Computed values

mTASK predicts that Zn2Si2P3Sb (space group C2) (remark: doubtful) has an effective mass of electrons of 0.33 mₑ.

AM05 predicts that Cu2HgSiSeTe3 (space group Cm) (under uniaxial strain of -3.6% in the [100] direction) has a V/N of 26.5 Å³ per atom.

r²SCAN gives InAl5PAs5 (space group Pmm2) (at 2 GPa) a cell length a of 4.001 Å, a lattice parameter b of 4.009 Å, a c-axis length of 16.99 Å, a crystal density of 3.992 g/cc, a ⟨dNN⟩ of 2.435 Å and a shortest P nearest-neighbour distance of 2.373 Å.

r2SCAN+D3(BJ) predicts that PF3 (space group Ama2) (under 0.5 GPa) (remark: without LO-TO splitting) has a highest-frequency Γ mode without LO–TO splitting of 844 cm^-1.

RPA@r2SCAN gives AlB2-type ZrB2 (space group P6/mmm) a formation energy per atom of -1.06 eV/atom. Experimentally, ZrB2 (P6/mmm) has a formation enthalpy of -322.14 kJ/mol, or -1.1129 eV/atom (AlB2 type, 298 K).

PBEsol+DMFT gives intermetallic RhIn2 (space group P4/mmm) a maximum dynamically screened moment of a d shell in the paramagnetic state of 0.050 Bohr magnetons, a maximum short-time (τ = 0) d-shell moment of 1.140 Bohr magnetons and a QP mass enhancement of 1.062.

r²SCAN predicts that hcp Au has a cell length a of 2.888 Å, a c-axis length of 4.871 Å, a crystal density of 18.59 g/cc, a ⟨dNN⟩ of 2.888 Å and an avg. distance from Au to its 12 NNs of 2.920 Å. As measured, it has a = 2.9, c = 4.88 Å (diffraction). As measured, Au (Fm-3m) has a density of 19.3 g/cm³ (pure).

LAK gives Sn3Si2Ge (space group Imm2) (under biaxial strain of -1.5% in the (001) plane) a calculated direct gap Eg,dir of 1.099 eV.

SOGGA predicts that the tin lead silicide SnPb5Si2 (space group I-4) has a DOS within ~0.4 eV of EF of 0.210 states/eV per atom.

r²SCAN gives SnSi3Ge6 (space group Cm) an effective mass of electrons of 0.13 mₑ.

WC predicts that BaCN2 (space group R-3m) (under biaxial strain of +0.5% in the (0001) plane) has a calculated direct gap Eg,dir of 3.859 eV.

rVV10 gives the cobalt aluminum germanide Co4Al3Ge (space group Pmmm) a DOS within ~0.4 eV of EF of 0.495 states/eV per atom, a degree of spin polarisation around EF of 32.93 % and a largest atomic spin magnetic moment of 0.479 Bohr magnetons.

r²SCAN gives W3CrSi2C6 (space group P3m1) (remark: without LO-TO splitting) a highest-frequency Γ mode without LO–TO splitting of 771 cm^-1.

DFT-LDA gives the potassium lithium fluoride KLi2F3 (space group Immm) (under biaxial strain of +1.6% in the (010) plane) a ΔE vs. the undeformed cell of 1.916 meV per atom and a mean in-plane stress (negative in compression) of 1.694 GPa.

GGA-PBEsol predicts that TlNaCu2Se2 (space group P-3m1) has a frequency of the lowest Γ-point optical mode (negative values denote imaginary frequencies) of 42.84 cm^-1.

HSE gives intermetallic HfMnAu4 (space group C2/m) a V/N of 17.9 Å³ per atom.